{"formula": "MnZnO3", "sg": "R32", "case": "-1.5% biaxial strain in the (0001) plane", "xc": "PBEsol", "largest atomic spin magnetic moment [Bohr magnetons]": 2.224, "E_strained − E_unstrained [meV atom⁻¹]": 4.729, "mean in-plane normal stress in the tension-positive convention [GPa]": -5.348}
{"formula": "Ge2NbSbTe5", "sg": "P3m1", "xc": "rev-vdW-DF2", "ρ [g/cm^3]": 6.548, "average nearest-neighbor distance [Å]": 2.851, "lattice parameter a [Å]": 3.968, "c lattice constant [Å]": 18.56, "average nearest-neighbor distance at the 6-coordinate Nb site [Å]": 2.859}
{"formula": "TiSnS4", "sg": "Pc", "case": "+2.4% biaxial strain in the (001) plane, other dimensions held", "xc": "PET-OMat-S (machine-learned potential)", "remark": "doubtful: it relaxed to a cell whose proportions differ from the given one's by over 8%", "E_strained − E_unstrained [meV atom⁻¹]": 7.957, "mean in-plane normal stress in the tension-positive convention [GPa]": 2.349}
{"formula": "CoNiSi2", "sg": "P4/mmm", "case": "-3.6% biaxial strain in the (100) plane", "xc": "PBEsol", "c lattice constant [Å]": 5.345, "ρ [g/cm^3]": 6.811, "average nearest-neighbor distance [Å]": 2.396, "minimum first-shell distance around Co [Å]": 2.390, "longest center-to-vertex distance in the Co coordination polyhedron [Å]": 2.390, "lattice strain Δd/d_0 of the (100) planes [%]": 6.967}
{"formula": "PbSi5C6", "sg": "P31m", "xc": "PBE", "cell volume per atom [Å³ per atom]": 11.6}
{"formula": "nickel selenide", "sg": "P4/nmm", "xc": "rev-vdW-DF2", "E_form [eV/atom]": -0.22, "lab value": "NiSe (phase not stated): formation enthalpy -14.1 kcal/mol, or -0.306 eV/atom (298 K)"}
{"formula": "Zr2Ti2CN3", "sg": "R-3m", "xc": "TPSS", "remark": "doubtful: it includes the strain energy of another functional's geometry", "E_form [eV/atom]": -1.62}
{"formula": "YFe2Sb2", "sg": "I4/mmm", "xc": "PBE", "E_form [eV/atom]": -0.22}
{"formula": "IGZO", "sg": "R3m", "case": "(0001) in-plane biaxial strain of -0.8%", "xc": "HSEsol", "theoretical minimum direct band gap [eV]": 2.696, "lab value": "unstrained InGaZnO4 (R-3m): band gap 3.5 eV (single crystal)"}
{"formula": "Cu5In", "sg": "P-6m2", "xc": "PBEsol", "cell volume per atom [Å³ per atom]": 13.4}
{"formula": "ZrW4Ti3Si8", "sg": "Pm", "case": "-0.75% uniaxial strain along [100]", "xc": "PBE", "longest center-to-vertex distance in the Si coordination polyhedron [Å]": 3.019, "mean lateral strain ε_lat [%]": 0.244}
{"formula": "RbCuVN2", "sg": "P-4m2", "case": "lattice parameters set to KCuVN2 values", "xc": "LDA", "average DOS within approximately ±0.2 eV of the Fermi level [states/eV per atom]": 0.478, "largest atomic spin magnetic moment [Bohr magnetons]": 0.001, "spin polarization around the Fermi energy [%]": -1.18}
{"formula": "WMoS4", "sg": "Pm", "case": "(001) in-plane biaxial strain of +0.5%", "xc": "PET-OMAD-S+D3(BJ) (machine-learned potential)", "cell volume per atom [Å³ per atom]": 16.4}
{"formula": "tin monoxide", "sg": "Fm-3m", "xc": "r2SCAN+rVV10", "cell volume per atom [Å³ per atom]": 16.2, "lab value": "SnO (P4/nmm): volume 17.46 Å³/atom (diffraction)"}
{"formula": "MgZnO2", "sg": "P3m1", "xc": "LDA", "cell volume per atom [Å³ per atom]": 11.3}
{"formula": "InGaN2", "sg": "R3m", "case": "(0001) in-plane biaxial strain of +1.5%", "xc": "revPBE+D3", "cell volume per atom [Å³ per atom]": 14.1}
{"formula": "CsGaBrF2", "sg": "Imm2", "xc": "AM05", "theoretical band gap [eV]": 3.15}
{"formula": "KLi3H8N4", "sg": "I-4", "xc": "vdW-DF-C09", "remark": "doubtful: it includes the strain energy of another functional's geometry", "E_form [eV/atom]": -0.61}
{"formula": "B2 TiRu", "sg": "Pm-3m", "xc": "PBEsol", "cell volume per atom [Å³ per atom]": 14.1, "lab value": "volume 14.47 Å³/atom (diffraction)"}
{"formula": "NbMo5", "sg": "Cmmm", "xc": "PET-OMAD-S (machine-learned potential)", "cell volume per atom [Å³ per atom]": 15.7}
{"formula": "CaSnCuO3", "sg": "P4mm", "xc": "rev-vdW-DF2", "cell volume per atom [Å³ per atom]": 14.9}
{"formula": "TiPtS4", "sg": "P2/m", "xc": "rev-vdW-DF2", "cell volume per atom [Å³ per atom]": 18.9}
{"formula": "HfTi3O8", "sg": "C222", "case": "under 16 GPa", "xc": "PBEsol", "longest center-to-vertex distance in the O coordination polyhedron [Å]": 2.063, "ΔV/V [%]": -7.656}
{"formula": "TaNbN2", "sg": "P-6m2", "xc": "optB88-vdW", "cell volume per atom [Å³ per atom]": 11.0}